First-principles data

X1 phase yttrium orthosilicate / HSE / calculated band gap: 6.52 eV [measured: Y2SiO5 (C2/c): optical gap = 6.69 eV (8 K)]
Pt₃NiWV (space group Pmm2) / r²SCAN / calculated band gap: 0.00 eV
K2ZnSnO3 (space group P213) / HSE / calculated band gap: 3.29 eV
Sn₇HfMg₈Ag₈K₈O₃₂ (space group P1) / HSE / calculated band gap: 2.79 eV
Ba2Ta2O7 (space group Cmcm) / HSE / calculated band gap: 4.50 eV
Cd₃TeSe₂ (space group P3m1) / HSE / calculated band gap: 0.85 eV
Zr₃GaBa₁₆O₂₄ (space group P1) / r2SCAN0 / calculated band gap: 2.90 eV
alpha-lead(II) oxide / HSE / calculated band gap: 1.90 eV [measured: band gap = 1.9 eV (litharge (α, tetragonal))]
CaAu4ZnIn (space group I-4m2) / r²SCAN / calculated band gap: 0.00 eV
Sn₃Zn₃As₂P₄ (space group I4̄2d) / DD-r2SCANH with spin-orbit coupling / calculated band gap: 1.34 eV
IrGa₅Si₃O₁₅ (space group P1̄) / HSE / calculated band gap: 3.31 eV
Ac₂O₂Te (space group I4/mmm) / HSE / calculated band gap: 2.94 eV